Computed values

* tetragonal Ga2NAs (P-4m2, No. 115): DFT (PBEsol) (remark: without LO-TO splitting) top optical phonon 456 cm⁻¹
* Cd2HgZnSe3S (Pmm2), -2.4% biaxial strain in the (001) plane: Stillinger-Weber (force field) (remark: without LO-TO splitting) top optical phonon 432 cm⁻¹
* Li3PS4 (I-42m), on the lattice of Li3PSe4: DFT (r2SCAN) (remark: without LO-TO splitting) top optical phonon 504 cm⁻¹
* BeZn4SSe4 (R3m): DFT (r2SCAN) (remark: without LO-TO splitting) top optical phonon 527 cm⁻¹
* rhombohedral Cd3Mg2STe4 (R3m, No. 160): DFT (PBEsol) (remark: without LO-TO splitting) top optical phonon 354 cm⁻¹
* gray tin (Sn), (001) plane strained biaxially by +1.5%: DFT (r2SCAN) (remark: without LO-TO splitting) top optical phonon 185 cm⁻¹ [experimental value: Sn (diamond cubic (alpha-Sn), Fd-3m): highest zone-centre phonon 198 cm⁻¹ (film, 300 K, Raman spectroscopy)]
* tetragonal RbAg2CuS2 (I4/mmm, No. 139): DFT (r2SCAN) (remark: without LO-TO splitting) top optical phonon 428 cm⁻¹
* tetragonal CuCd2AlS4 (I-4, No. 82), lattice parameters set to CuHg2AlS4 values: DFT (PBEsol) (remark: without LO-TO splitting) top optical phonon 423 cm⁻¹
* rhombohedral ordered Cd0.5Hg0.5S (R3m, No. 160): DFT (r2SCAN) (remark: without LO-TO splitting) top optical phonon 290 cm⁻¹
* rhombohedral ordered Hg0.5Zn0.5O (R3m, No. 160): DFT (PBEsol) (remark: without LO-TO splitting) top optical phonon 570 cm⁻¹
* BaPdCdGa (R3m): PET-MAD-S 1.6 (machine-learned potential) (remark: without LO-TO splitting) top optical phonon 163 cm⁻¹
* monoclinic NbW2CN2 (Cm, No. 8): SevenNet-0 (machine-learned potential) (remark: without LO-TO splitting) top optical phonon 591 cm⁻¹
* tetragonal Cs2SCl4Br2 (I4/mmm, No. 139): PET-OMat-S+D3(BJ) (machine-learned potential) (remark: without LO-TO splitting) top optical phonon 326 cm⁻¹
* orthorhombic BaAl2Te4 (Cccm, No. 66): PET-MAD-S 1.6+D3(BJ) (machine-learned potential) (remark: without LO-TO splitting) top optical phonon 366 cm⁻¹
* rhombohedral CdGa4Bi4Se (R3m, No. 160): DFT (r2SCAN) (remark: without LO-TO splitting) top optical phonon 225 cm⁻¹
* cubic HgTe (F-43m, No. 216), under 4 GPa pressure: DFT (PBEsol) (remark: without LO-TO splitting) top optical phonon 129 cm⁻¹ [experimental value: HgTe (zinc blende, F-43m): highest zone-centre phonon 116 cm⁻¹ (film, 1.5 K, resonant Raman scattering)]
* cubic TaTiMn4 (F-43m, No. 216): PET-OMat-S (machine-learned potential) (remark: without LO-TO splitting) top optical phonon 344 cm⁻¹
* trigonal SnTe2 (P-3m1, No. 164): DFT-LDA (remark: without LO-TO splitting) top optical phonon 148 cm⁻¹
* trigonal Ga6N5As (P31m, No. 157): GFN1-xTB (tight binding) (remark: without LO-TO splitting) top optical phonon 463 cm⁻¹
* cubic BaSrAgBi (F-43m, No. 216): DFT (PBEsol) (remark: without LO-TO splitting) top optical phonon 99 cm⁻¹
* Ga2AlN2As (Cm): DFT (PBEsol) (remark: without LO-TO splitting) top optical phonon 642 cm⁻¹
* In3Al4P4As3 (R3m), on the lattice of In3Al4P4Sb3: DFT (r2SCAN) (remark: without LO-TO splitting) top optical phonon 410 cm⁻¹
* cubic MgZnGe (F-43m, No. 216): GAM (remark: without LO-TO splitting) top optical phonon 209 cm⁻¹
* trigonal Mo2N (P-31m, No. 162), lattice parameters set to Ta2N values: PET-MAD-S 1.6 (machine-learned potential) (remark: without LO-TO splitting) top optical phonon 581 cm⁻¹
* tetragonal YVIr2Al (I-4m2, No. 119): hybrid DFT (HSE06) (remark: without LO-TO splitting) top optical phonon 355 cm⁻¹
* RbTaF3 (Pm-3m), -1.5% biaxial strain in the (001) plane: hybrid DFT (HSE06) (remark: without LO-TO splitting) top optical phonon 458 cm⁻¹
* monoclinic BiSAt (P21/m, No. 11), [100] axis strained by +4.5%, remaining dimensions unchanged: PET-MAD-S 1.6+D3(BJ) (machine-learned potential) (remark: without LO-TO splitting) top optical phonon 248 cm⁻¹
* monoclinic CSi5 (P2/m, No. 10): DFT (PBEsol) (remark: without LO-TO splitting) top optical phonon 846 cm⁻¹
* rhombohedral Hf2Mo3Pt (R-3m, No. 166): PET-OMAD-S (machine-learned potential) (remark: without LO-TO splitting) top optical phonon 296 cm⁻¹
* BaHfBi2 (R-3m), +2% biaxial strain in the (0001) plane: DFT (PBEsol) (remark: without LO-TO splitting) top optical phonon 118 cm⁻¹
* monoclinic Zn4SbPN6 (Cm, No. 8): hybrid DFT (HSE06) (remark: without LO-TO splitting) top optical phonon 925 cm⁻¹
* hexagonal TaVCN (P63mc, No. 186): DFT (PBEsol) (remark: without LO-TO splitting) top optical phonon 729 cm⁻¹